DFT results

Crystal	Symmetry	Case	Method	Calculated energy band gap [eV]	experiment
(010) ordered Ga0.75Al0.25N surface	Cm, #8	7.9 Å film	PBE0@PBE	3.9	Ga0.75Al0.25N (alloy, amorphous): optical gap = 4.1 eV (film, from transmission cutoff near 300 nm, UV-visible transmission)
Cs5CuSb2	R-3m	-	HSE03	1.3	-
InAl4As3Sb2	C2	(100) surface, 14.1 Å film	HSE06	1.0	-
(110) Fe5Pt2PdNi2 surface	Pmmm, #47	6.4 Å film	HSE06	0.0	-
Ba3In2O5Se	P4/mmm	-	TASK	1.6	-
Fe2TeSeS2	Pm, #6	-	PBEsol+DMFT	0.0	-
Cu3Ag3Al2	Pmm2, #25	-	HSE06	0.0	-
SrBiBS4	C2/m	-	HSE06	2.5	-
L12 Pd3Sn	Pm-3m, #221	-	HSE06	0.0	-
CaNiO	P42/mmc	-	PBEsol	0.0	-
Ni6AuZn5	P2/m	-	HSE06	0.0	-
(11-20) GaAl3N2P2 surface	P3m1, #156	3.5 Å film	GAM	2.8	-
Li4Cd4TiAg	P4/m, #83	-	r2SCAN	0.0	-
Hf3TiIn	Cmcm, #63	-	HISS	0.0	-
Ta2Nb5	I4/mmm	(110) surface, 6.9 Å film	HSE06	0.0	-
Co2Ge (dicobalt germanide)	-	slab model of the (100) surface, about 7 Å thick	HISS	0.0	-
(010) Ca3Ga2Ge2 surface	Immm, #71	11.1 Å film	HSE06	0.0	-
Ru4IrNiAl4	P4mm, #99	-	LDA	0.0	-
Ga2AsSb	I-42d	(110) surface, 8.4 Å film	GW (G₀W₀@r2SCAN)	1.7	bulk GaAs0.5Sb0.5 (alloy, F-43m): band gap = 0.81 eV
(010) Ta3V2Mo3 surface	Immm, #71	11.2 Å film	HSE06	0.0	-
Ca4CuNi	Pmn2_1, #31	-	HSE06	0.0	-
(100) NbSn2 surface	I4/mmm, #139	9.1 Å film	HSE06	0.0	bulk NbSn2 (Fddd): band gap = 0 eV (a metal, no gap)
Sb4In2SeS7Cl2	P1, #1	-	HSE06	1.8	-
TiNb3MoNi	I4/mmm, #139	-	HSE06	0.0	-
(010) Ca2AuGe2 surface	C2/m, #12	6.6 Å film	r2SCAN+SOC	0.0	-
(100) In2GaAs3 surface	Cmc2_1, #36	12.3 Å film	rev-vdW-DF2	0.7	-
(10-10) Ca2CuAl3 surface	P6_3/mmc, #194	14.5 Å film	PBEsol	0.0	-
Zn5SSe2Te2	I-4m2, #119	-	r2SCAN+D4	1.6	-
Al2GaB3N6	P31m, #157	-	HSE06@PBE	5.3	-
BeCd3S4	I-42m, #121	-	HSE06	2.7	-
(100) Ca3HfZr2N6 surface	C2/m, #12	7.0 Å film	HSEsol	1.7	-
Fe2CoNi3	P-3m1	(10-10) surface, 4.3 Å film	r2SCAN	0.0	-